ordered Ge0.75Sn0.25 (space group R3m) (-1.5% strain applied along the [11-20] axis) was studied in PBE, where its density of states within about 0.2 eV of the Fermi level equals 0.074 states/eV per atom, its energy relative to the unstrained cell equals 1.670 meV/atom and its uniaxial stress, positive in tension equals -1.286 GPa.

Within PBEsol, ordered In0.75Ga0.25P0.25Sb0.5As0.25 (space group Pmm2) (-3% strain applied along the [001] axis) is found to have a lowest optical phonon at the zone centre (negative if imaginary) of 39.34 cm⁻¹.

Within rVV10, NbMo2ReS8 (space group P-6m2) is found to have a magnetic moment of 0.00 μB/atom.

Within PET-MAD-S 1.6+D3(BJ) (machine-learned potential), O3-NaScO2 (+1.2% strain applied along the [0001] axis) is found to have an energy relative to the unstrained cell of 0.928 meV/atom and a uniaxial stress, positive in tension of 2.107 GPa.

Within LDA, BiVC2 (space group P63mc) (+2.4% biaxial strain in the (0001) plane) is found to have an energy relative to the unstrained cell of 17.84 meV/atom and a mean in-plane stress, positive in tension of 6.906 GPa.

Measurements on TaNi3 (Pmmn) find a = 4.24, b = 5.1, c = 4.52 Å (diffraction, on the paper's own axes). Within PBE, D0a TaNi3 (-3.6% strain applied along the [010] axis) is found to have a lattice constant a of 4.280 Å, a lattice constant b of 4.931 Å, a lattice constant c of 4.610 Å, a density of 12.19 g/cm³, a mean distance to the nearest neighbour of 2.467 Å and a shortest distance from Ni to its first shell of neighbours of 2.465 Å.

Within PBEsol, Mo3NbS4Se4 (space group P3m1) (remark: doubtful) is found to have a density of states within about 0.4 eV of the Fermi level of 0.210 states/eV per atom.

Zn3P2O8 (space group C2/c) (+2.4% strain applied along the [010] axis) was studied in PBE (remark: doubtful), where its hole mass (harmonic mean over directions) equals 3.468 m_e.

ErMg2 (space group P63/mmc) was studied in PET-OMat-S (machine-learned potential), where its formation energy equals -0.04 eV/atom.

Within LDA, Ag2CuSn (space group Pmn21) (under an applied pressure of 15 GPa) is found to have a density of states within about 0.2 eV of the Fermi level of 0.228 states/eV per atom.

TiZr2HfSi4 (space group Pmm2) was studied in PBEsol, where its formation energy equals -0.60 eV/atom.

CrP2 (space group P6/mmm) was studied in PET-OMat-S (machine-learned potential) (remark: not the ground state; without LO-TO splitting), where its highest zone-center phonon equals 147 cm-1.

CrFeZnIn (space group P4mm) was studied in PBE+rVV10L, where its volume equals 15.1 Å³/atom.

Experiment gives PbTiO3 (tetragonal perovskite, P4mm) a bulk modulus of 82.4 GPa (Birch-Murnaghan fit, K0' assumed 4.0, X-ray diffraction compression). cubic PbTiO3 (space group Pm-3m) was studied in r²SCAN+SOC, where its bulk modulus equals 197 GPa.

When HfSe2 (P-3m1) is measured, the smallest direct gap is 2.02 eV (1T, reflectivity). 1T-HfSe2 was studied in GW (G0W0@PBEsol), where its calculated smallest direct gap equals 2.099 eV.

SnSiO4 (space group C2/m) was studied in LDA (remark: doubtful), where its hole mass (harmonic mean over directions) equals 2.455 m_e.

PbSnO3 (space group P4mm) was studied in PET-OMAD-S (machine-learned potential) (remark: without LO-TO splitting), where its highest zone-center phonon equals 633 cm-1.

Within PBEsol, CdSnSi2O6 (space group C2/c) (+2.4% biaxial strain in the (001) plane) is found to have a volume of 13.3 Å³/atom.

Within PBEsol, ordered CoGe0.25Si0.75 (space group R3) (remark: without LO-TO splitting) is found to have a highest zone-center phonon of 428 cm-1.

ordered Ga0.8Al0.2P0.6As0.4 (space group Cm) was studied in PET-OMAD-S (machine-learned potential) (remark: without LO-TO splitting), where its highest zone-center phonon equals 423 cm-1.

Within EAM (force field), Ni2PtPd (space group C2/m) ((001) in-plane biaxial strain of -3%) is found to have an energy relative to the unstrained cell of 16.54 meV/atom and a mean in-plane stress, positive in tension of -7.098 GPa.

ordered Ga0.75Al0.25P0.5As0.5 (space group Pm) ((001) in-plane biaxial strain of -1.6%) was studied in PBE, where its lattice constant a equals 5.524 Å, its lattice constant b equals 3.913 Å, its lattice constant c equals 8.032 Å, its density equals 4.285 g/cm³, its mean distance to the nearest neighbour equals 2.391 Å and its shortest distance from P to its first shell of neighbours equals 2.374 Å.

Within PBEsol, Ge5SiN8 (space group F-43m) (+1.5% uniaxial strain along [111]) (remark: doubtful) is found to have a hole mass (harmonic mean over directions) of 0.698 m_e.

Hg2Zn5S6Te (space group R3m) ((0001) in-plane biaxial strain of +1%) was studied in Stillinger-Weber (force field), where its energy relative to the unstrained cell equals 2.372 meV/atom and its mean in-plane stress, positive in tension equals 1.662 GPa.

As measured, InSe (P63/mmc) has a highest zone-centre phonon of 227 cm⁻¹ (micro-Raman at room temperature). Within PBE+D3(BJ), β-InSe (remark: without LO-TO splitting) is found to have a highest zone-center phonon of 224 cm-1.

PtNiSi2 (space group Pmn21) (under an applied pressure of 9 GPa) was studied in PET-OMat-S (machine-learned potential), where its volume equals 13.2 Å³/atom.

Within PBE, TaRe3S4Te4 (space group R3m) is found to have a density of states within about 0.4 eV of the Fermi level of 0.409 states/eV per atom.

Within PBEsol, ordered Na0.5Li0.5LuO2 (space group I-4m2) is found to have a lowest optical phonon at the zone centre (negative if imaginary) of 97.71 cm⁻¹ and a mean electronic relative permittivity of 3.738.

CaZnAsF (space group P-6m2) (under an applied pressure of 6 GPa) was studied in r2SCAN, where its volume equals 22.4 Å³/atom.

Li3Cl2Br (space group P-6m2) was studied in revPBE+D3(BJ) (remark: without LO-TO splitting), where its highest zone-center phonon equals 461 cm-1.

PtP2 (space group C2/c) was studied in PBEsol (remark: without LO-TO splitting), where its highest zone-center phonon equals 483 cm-1.

Within PBE, ordered In0.8Ga0.2Sb0.6As0.4 (space group Imm2) is found to have a formation energy of -0.18 eV/atom.